Calculations on LaCo₂B₂ (I4/mmm) (ε_biax = -0.8% in the (001) plane) with SevenNet-0 (machine-learned potential) yield a volume of 13.1 Å³ per atom.
Calculations on germanium diselenide (I4̄2d) with PET-OMat-S (machine-learned potential) yield a volume of 30.0 Å³ per atom.
With GFN1-xTB (tight binding), we obtain for NbMoSe3S (P3m1) (+1.5% biaxial strain in the (0001) plane) a volume of 18.7 Å³ per atom.
With DFT (PBEsol), we obtain for lanthanum scandate (P3m1) a volume of 13.6 Å³ per atom. When LaScO3 (Pnma) is measured, the volume is 13.31 Å³/atom (diffraction).
Calculations on monoclinic barium bismuthate (C2/m) with DFT (PBE) yield a volume of 17.1 Å³ per atom. As measured, it has a volume of 16.51 Å³/atom (diffraction).
Calculations on PbHg3SeTe3 (P4/mmm) (at 1.5 GPa) with DFT (PBEsol) yield a volume of 26.9 Å³ per atom.
With r²SCAN+D3(BJ), we obtain for InBAsBi (R3m) a volume of 24.5 Å³ per atom.
With DFT (PBEsol), we obtain for rock salt titanium nitride a volume of 9.3 Å³ per atom. In the lab, it shows a volume of 9.49 Å³/atom (diffraction).
Calculations on calcium nitride bromide (R3̄m) (ε_biax = +1.5% in the (0001) plane) with rev-vdW-DF2 yield a volume of 20.5 Å³ per atom.
With DFT (PBE), we obtain for rorisite (CaFCl) a volume of 17.7 Å³ per atom. Experiment gives it a volume of 17.23 Å³/atom (diffraction).
Calculations on Cd2SnSe2Te (Imm2) with DFT (PBEsol) yield a volume of 25.1 Å³ per atom.
Calculations on GdBi₂O₄I (P4/mmm) (6 GPa) with PET-OMat-S (machine-learned potential) yield a volume of 17.7 Å³ per atom. Measurements on GdBi2O4I (P4/mmm) at ambient pressure find a volume of 18.45 Å³/atom (diffraction).